First-principles data

DFT (r2SCAN) run on PtAlSi (platinum aluminum silicide) in P4/nmm finished: volume = 16.3 Å³/atom
optB86b-vdW run on In3PS3 in Cm, on the lattice of In3AsS3 finished: calculated band gap = 0.36 eV
r2SCAN+SOC run on Mo4S7Te in R3m finished: volume = 19.3 Å³/atom
hybrid DFT (HSE06) run on Mg3SeO2 in Cmc21 (remark: doubtful: it includes the strain energy of another functional's geometry) finished: energy of formation = -2.26 eV/atom
DFT (r2SCAN) run on Rb2Cs2HgP2 (rubidium cesium mercury phosphide) in R-3m finished: density = 3.873 g/cm³, mean distance to the nearest neighbour = 3.030 Å, lattice constant a = 6.146 Å, lattice constant c = 27.50 Å, mean distance from the Cs site to its 9 nearest neighbours = 3.863 Å
hybrid DFT (HSE06) run on YZn2SbO6 in R3 finished: calculated band gap = 4.25 eV
DFT (r2SCAN) run on NbCoRuSi2 (niobium cobalt ruthenium silicide) in I-4m2 finished: energy of formation = -0.45 eV/atom
hybrid DFT (HSE06) run on VInSbF6 in P3, +2% equibiaxial strain in (0001) finished: net moment = 0.33 μB/atom
PET-OMat-S (machine-learned potential) run on Sc-Cu-Zn compound Sc2CuZn3 in R-3m (remark: without LO-TO splitting) finished: top optical phonon = 255 cm-1
DSH run on Ca4AsP11 in P1 finished: calculated band gap = 1.93 eV
PET-OMAD-S (machine-learned potential) run on AgPbSb (silver lead antimonide) in F-43m finished: volume = 26.7 Å³/atom
DFT (r2SCAN) run on Mo2Ge (molybdenum germanide) in I4/mcm finished: lattice constant a = 6.028 Å, lattice constant c = 5.053 Å, density = 9.570 g/cm³, mean distance to the nearest neighbour = 2.533 Å, mean distance from Ge to its 10 nearest neighbours = 2.604 Å
HSEsol run on Mg3CdS4 (magnesium cadmium sulfide) in P-43m, uniaxial [001] strain of -0.75% finished: calculated smallest direct gap = 3.712 eV, energy relative to the unstrained cell = 0.134 meV/atom, uniaxial stress, positive in tension = -0.221 GPa
DFT (PBEsol) run on Zr-Au-Rh compound ZrAuRh in I4mm finished: energy of formation = -0.68 eV/atom
DFT (r2SCAN) run on anhydrite (calcium sulfate) finished: energy of formation = -2.40 eV/atom; vs measured: formation enthalpy -340.27 kcal/mol, or -2.4593 eV/atom (298 K)
DFT (r2SCAN) run on BaPtZnIn in R3m, +1.5% uniaxial strain along [0001] finished: density of states within about 0.2 eV of the Fermi level = 0.400 states/eV per atom, mean Fermi velocity = 5.484 10⁵ m/s, energy relative to the unstrained cell = 1.001 meV/atom, uniaxial stress, positive in tension = 0.889 GPa
PBEsol+DMFT run on V3PtN in Pm-3m finished: largest lasting moment of a d shell in the paramagnet = 0.385 μB, largest instantaneous moment of a d shell = 1.893 μB, mass enhancement of the quasiparticles = 1.518
hybrid DFT (HSE06) run on Sc2SeP in R-3m (remark: doubtful: it includes the strain energy of another functional's geometry) finished: energy of formation = -1.83 eV/atom
DFT (PBEsol) run on hafnium silicate in P-421m (remark: without LO-TO splitting) finished: top optical phonon = 866 cm-1; vs measured: HfSiO4 (I41/amd): highest zone-centre phonon 1022 cm⁻¹ (powder, Raman spectroscopy)
TASK run on AuRhS2 (gold rhodium sulfide) in R-3m finished: hole mass (harmonic mean over directions) = 0.682 m_e
DFT (r2SCAN) run on Ti-Cr-Mn-Fe compound Ti2CrMn2Fe in C2/m, constrained to the Zr2CrMn2Fe lattice (remark: doubtful; without LO-TO splitting) finished: top optical phonon = 341 cm-1
SOGGA run on CsYLuF7 (cesium yttrium lutetium fluoride) in Amm2 finished: volume = 17.1 Å³/atom
GFN1-xTB (tight binding) run on WC-type zirconium monosulfide in P-6m2, -2% equibiaxial strain in (10-10) finished: lowest optical phonon at the zone centre (negative if imaginary) = 187.7 cm⁻¹
DFT (r2SCAN) run on SrZrO2Se in P4mm finished: lowest optical phonon at the zone centre (negative if imaginary) = 112.7 cm⁻¹, mean lattice thermal conductivity at 300 K = 12.11 W/(m K), lattice thermal conductivity across the c axis at 300 K = 14.13 W/(m K), lattice thermal conductivity along the c axis at 300 K = 8.068 W/(m K), mean lattice thermal conductivity at 300 K with a single isotope of each element = 12.36 W/(m K)